Simulation summary

half-Heusler BiMgLi (F$\bar{4}$3m, #216), temperature: 300; Boltzmann equation in r2SCAN; Tr(κ$_L$)/3 (r2SCAN, T = 300 K): 7.14 W m-1 K-1; vs measured: thermal conductivity = 5.2 W/(m K) (single crystal, 300 K, thermal transport on a homemade instrument)
rhombohedral Sc$_2$O$_3$ (R$\bar{3}$c, #167); Boltzmann equation in r2SCAN; Tr(κ$_L$)/3 (r2SCAN, T = 300 K): 15.5 W m-1 K-1; ratio of κ$_L$ in the most conductive direction to that in the least conductive at room temperature (Boltzmann transport, r²SCAN): 1.00; lowest principal lattice thermal conductivity at room temperature from the phonon Boltzmann equation with r2SCAN force constants: 15.51 W m-1 K-1; r2SCAN BTE mode-averaged phonon linewidth normalized by frequency at room temperature: 1.4 %; vs measured: Sc2O3 (Ia-3): thermal conductivity = 16.5 W/(m K) (undoped)